Calculated properties

Q: What does DFT-PBEsol give for CuAl2SiN4 (P-6m2)?
A: The volume per atom is 10.0 Å3/atom.

Task: estimate the DFT-PBE result for Al3Ag (010) (C2/m) (5.9 Å film).
Answer: computed E_gap 0.00 eV

Q: What does rSCAN give for a V_Ga (q = 0) center in Al2GaScO6 (R3) (40-atom cell, from the pure elements) (remark: doubtful: it includes the strain energy of another functional's geometry)?
A: The E_f is 9.36 eV.

Task: estimate the DFT-PBE result for an Al_i (q = 0) center in AlAgLi2N2 (Pmn2_1) (24-atom cell, from the pure elements).
Answer: E_f -0.07 eV

Q: What does PET-OMAD-S (machine-learned potential) give for a neutral Cs vacancy in CsOs2O6 (I41/amd) (36-atom cell, from the pure elements)?
A: The E_f is 3.32 eV.

Task: estimate the DFT-PBEsol result for AlGaAsSb (11-20) (R3m) (10.5 Å film).
Answer: γ_surf 0.59 J/m2

Q: What does DFT (LDA) give for In substituting for Si (site 1 of 3) in SnSiGe2 (Pm) (1 in 6) (remark: doubtful)?
A: The substitution energy is 0.45 eV.

Task: estimate the RPBE result for Ti2AlAs (Imm2).
Answer: DOS near EF (about ±0.2 eV) 0.884 states/eV per atom and mean Fermi speed 2.363 10⁵ m/s

Q: What does DFT-PBE give for the (10-10) surface of Hf2CN (P-3m1) (5.5 Å film)?
A: The DOS near EF (about ±0.2 eV) is 0.735 states/eV per atom.

Q: What does DFT-PBEsol give for rocksalt BiSc?
A: The DOS near EF (about ±0.2 eV) is 0.198 states/eV per atom and the mean Fermi speed is 6.414 10⁵ m/s.

Task: estimate the PBEsol0 result for BiAl3O6 (R3).
Answer: computed E_gap 4.55 eV

Q: What does PBE+D3(BJ) give for a 2D sheet of AlCl3 (C2/m) (2 layers)?
A: The conduction band minimum below the vacuum level is 2.50 eV.

Task: estimate the DFT-PBEsol result for CsAg2I3 (Cmcm).
Answer: conduction-band effective mass 0.26 m_e

Q: What does PBE+D3(BJ) give for a 2D sheet of WSSe (R3m) (2 layers) (remark: doubtful)?
A: The ionization potential (IP) is 4.35 eV.

Q: What does MACE-MPA-0 (machine-learned potential) give for PtBi2 (I4/mmm)?
A: The stiffness matrix element C44 is 5.54 GPa, the Poisson's ratio (Hill) is 0.406, the aggregate compressional wave velocity VP is 2.024 km/s, the aggregate shear-wave velocity VS is 0.806 km/s and the ΘD (elastic) is 92.02 K.
In experiments on PtBi2 (cubic beta phase, Pa-3), the Debye temperature is 199 K (single crystal, calorimetric, relaxation calorimetry).

Task: estimate the DFT-PBEsol result for ZnCdSe2 (11-20) (P3m1) (6.2 Å film).
Answer: computed E_gap 1.95 eV
Experiment gives bulk ZnCdSe2 (alloy, F-43m) a band gap of 2.1 eV (experimental value quoted from Adachi's 2009 compilation).

Task: estimate the r²SCAN+rVV10 result for a Mg_Si center (site 3 of 5) in Sn3Si5 (P3m1) (1 in 20) (remark: doubtful: it includes the strain energy of another functional's geometry).
Answer: substitution energy 1.15 eV

Task: estimate the DFT-r2SCAN result for ZrOSe (001) (P2_13) (8.7 Å film).
Answer: ionization potential (IP) 4.86 eV

Q: What does r²SCAN+D3(BJ) give for a 2D sheet of Sn2SSe2Te (Pm) (1 layer) (remark: doubtful)?
A: The ionization potential (IP) is 5.74 eV.

Task: estimate the r²SCAN+rVV10 result for CrAl3Zn2S8 (R-3m) (remark: doubtful: it includes the strain energy of another functional's geometry).
Answer: ΔEf -1.25 eV/atom

Task: estimate the DFT-PBEsol result for wurtzite ZnTe (11-20) (10.9 Å film) (remark: doubtful: it includes the strain energy of another functional's geometry).
Answer: γ_surf 0.29 J/m2
When ZnTe (F-43m) is measured, the surface energy is 0.56 J/m² ((110) face, fracture energy, fracture experiments).

Task: estimate the DFT-HSE06 result for a Fe_Si center (site 1 of 2) in HfSiO4 (P2_1) (1 in 4) (remark: doubtful).
Answer: computed maximum gap around the Fermi energy 2.764 eV
When undoped HfSiO4 (amorphous) is measured, the band gap is 6.0 eV.

Q: What does DFT (LDA) give for the (100) face of low cristobalite (SiO2) (10.1 Å film)?
A: The ionization potential (IP) is 6.73 eV.
In the lab, SiO2 (amorphous) shows an ionisation energy of 9.4 eV.

Q: What does DFT-r2SCAN give for the (110) surface of zinc-blende InP (F-43m) (6.3 Å film)?
A: The ionization potential (IP) is 5.43 eV.
When it is measured, the ionisation energy is 5.69 eV (zincblende, (110) face, 300 K, photoemission).